Computed values

Q: What does WC give for MnSnF6 in Fm-3m (remark: not the ground state)?
A: The volume is 16.8 Å³/atom.
As measured, MnSnF6 (R-3) has a volume of 14.93 Å³/atom (diffraction).

Q: What does mBEEF give for Rb3VO4 in P-43m?
A: The volume is 22.9 Å³/atom.

Task: estimate the Tersoff (force field) result for Si$_5$C in Imm2 (at a pressure of 3 GPa) (remark: doubtful: it relaxed to a cell whose proportions differ from the given one's by over 8%).
Answer: volume 15.6 Å³/atom

Q: What does PBEsol give for BiBa$_2$Na$_2$Sb in P$\bar{4}$m2?
A: The formation energy is -0.75 eV/atom.